First-principles data

| compound | symmetry | case | method | result | observed |
|---|---|---|---|---|---|
| SbNi2AlO6 | R3, no. 146 | +1% (0001) biaxial strain | PBE | unit-cell parameter a 5.147 Å; length of lattice vector c 13.55 Å; crystal density 5.804 g/cm3; nearest-neighbor distance averaged over all atoms 1.979 Å; smallest first-neighbour distance of oxygen 1.909 Å; longest O–X distance (X = first-shell neighbor) 2.120 Å | - |
| ordered Ge0.25Si0.75 | C2/m, no. 12 | +0.75% uniaxial strain parallel to [100] | MACE-MPA-0 (machine-learned potential) | atomic volume 21 Å^3/atom | - |
| sodium bromide | P63/mmc, no. 194 | starting from the wurtzite structure | revPBE | atomic volume 35 Å^3/atom | NaBr (Fm-3m): volume 26.64 Å³/atom (diffraction) |
| YMnAl | P4/nmm | - | PET-OMat-S (machine-learned potential) | formation enthalpy -0.2 eV/atom | - |
| H2CdSiO4 | Pm, no. 6 | - | LDA | formation enthalpy -1.9 eV/atom | - |
| gray antimony (Sb) | - | - | r2SCAN | atomic volume 31 Å^3/atom | volume 30.14 Å³/atom (diffraction) |
| ordered Cd0.5Zn0.5Se | P63mc, no. 186 | -1.5% (0001) biaxial strain | PBEsol | calculated Eg (direct) 0.586 eV | unstrained Cd0.5Zn0.5Se (alloy, F-43m): band gap 2.1 eV (experimental value quoted from Adachi's 2009 compilation) |
| PbHfO3 | P4mm | - | MS2 | hole effective mass (harmonic mean over directions) 0.545 m₀ | - |
| Cd2Zn8S8TeSe | Pm, no. 6 | +1.5% uniaxial strain parallel to [100] | PBEsol | hole effective mass (harmonic mean over directions) 0.306 m₀; energy difference ΔE with respect to the unstrained lattice 1.011 meV atom⁻¹; stress along the uniaxial loading direction (positive for tension) 1.140 GPa | - |
| Ge2Sb2STe4 | Cm, no. 8 | - | PBE | unit-cell parameter a 13.38 Å; unit-cell parameter b 6.049 Å; length of lattice vector c 9.573 Å; crystal density 5.553 g/cm3; nearest-neighbor distance averaged over all atoms 2.758 Å; conventional-cell β 134.0 degrees | - |
| PtAl4 | Ccce, no. 68 | - | LDA | density of states within about 0.2 eV of the Fermi energy 0.321 states/eV per atom | - |
| Ca2TiNbO6 | P4/mmm, no. 123 | - | PBE | atomic volume 12 Å^3/atom | - |